DFT results

* Mn2 Nb1 V3 (No. 123): SevenNet-l3i5 (machine-learned potential) energy of formation -0.15 eV/atom
* Fe1 Ga1 Ni2 (No. 123), at 5 GPa: mTASK density of states within about 0.2 eV of the Fermi level 0.350 states/eV per atom, mean Fermi velocity 5.127 10⁵ m/s, spin polarisation near the Fermi level -5.80 %, largest spin moment on one atom 3.017 μB
* TaCoCu2 (Pmmn): SevenNet-l3i5 (machine-learned potential) bulk modulus 168 GPa
* Zr2FeIr2CoAl2 (P-4m2), +1.5% uniaxial strain along [001], other dimensions held: GGA-PBEsol net moment 0.09 μB/atom
* Ge1 Ta1 Ti1 (No. 129), on the lattice of HfTaGe: rSCAN density of states within about 0.2 eV of the Fermi level 0.557 states/eV per atom
* Li2I3BrF2 (I4mm): r²SCAN energy of formation -1.14 eV/atom
* K3Na2AuO2Te (P-4m2): r²SCAN mean electron mass 1.03 m_e
* La2 Mo1 O6 (No. 121), at 3 GPa: PET-OMAD-S (machine-learned potential) volume 16.3 Å³/atom; vs experiment: La2 Mo1 O6 (I-42m) at ambient pressure: volume 14.85 Å³/atom (diffraction)
* Hf1 La2 O6 Sr1 (No. 148): LAK hole mass (harmonic mean over directions) 1.774 m_e
* Al12 Cu2 La1 Sr1 (No. 139): PET-OMAD-S (machine-learned potential) (remark: without LO-TO splitting) top optical phonon 398 cm-1
* C₁₀H₄F₃NO₂S (No. 14), at 4 GPa: r²SCAN+D3(BJ) volume 9.2 Å³/atom; vs experiment: C10H4F3NO2S (P21/c) at ambient pressure: volume 11.35 Å³/atom (120 K, diffraction)
* orthorhombic CsPbBr₃, -0.8% uniaxial strain along [010]: MACE-MPA-0 (machine-learned potential) energy relative to the unstrained cell 0.148 meV/atom, uniaxial stress, positive in tension -0.143 GPa
* Na2ScBiSe2S2 (P2/m): LC-ωPBE onset of strong absorption (10 per μm) 7.685 eV, reflectance at 589 nm 12.63 %, refractive index at 589 nm 2.103, extinction coefficient at 589 nm 0.000, refractive index at 193 nm 2.580, extinction coefficient at 193 nm 0.000
* Ca2 In1 (No. 189): HSE volume 33.5 Å³/atom; vs experiment: Ca2 In1 (Pnma): volume 32.53 Å³/atom (diffraction)
* Cr2 Mn1 (No. 12), -3% biaxial strain in the (010) plane: PET-OMat-S (machine-learned potential) energy relative to the unstrained cell 24.96 meV/atom, mean in-plane stress, positive in tension -12.31 GPa
* Cd1 Ni1 Sc2 (No. 123): AM05 density of states within about 0.2 eV of the Fermi level 0.725 states/eV per atom, mean Fermi velocity 4.237 10⁵ m/s
* Ir1 Ru7 (No. 123): r²SCAN (remark: doubtful) volume 14.3 Å³/atom
* As3 Ga4 In1 P2 (No. 44): LDA mean electron mass 0.04 m_e
* Mo1 O12 Y6 (No. 148): MACE-MPA-0+D3(BJ) (machine-learned potential) bulk modulus 143 GPa
* C₉H₆FeO₈ (No. 2), at 0.5 GPa: r²SCAN+rVV10 calculated band gap 2.54 eV
* Co1 Nb1 Ta1 (No. 125): GGA-PBEsol energy of formation -0.23 eV/atom
* Cd1 Cu4 O6 Sr1 (No. 25): SevenNet-0 (machine-learned potential) bulk modulus 75 GPa
* C1 Nb2 (No. 164): GGA-PBEsol lowest optical phonon at the zone centre (negative if imaginary) 155.8 cm⁻¹
* Ga1 In1 O4 Sr1 (No. 74): SevenNet-l3i5 (machine-learned potential) bulk modulus 117 GPa